## ordered Si0.875Ge0.125 (space group No. 215)
PBE results
volume: 20.9 Å3/atom

## MnO2 (manganese(IV) oxide) (space group No. 225)
LDA results
remark: doubtful
volume: 7.8 Å3/atom
expt.: MnO2 (P42/mnm): volume 9.24 Å³/atom (diffraction)

## Zn3HgSTe3 (space group Pmm2)
PBEsol results
B_0: 52 GPa

## TiSnSi2O8 (space group No. 44)
rigid-ion Morse (force field) results
volume: 9.8 Å3/atom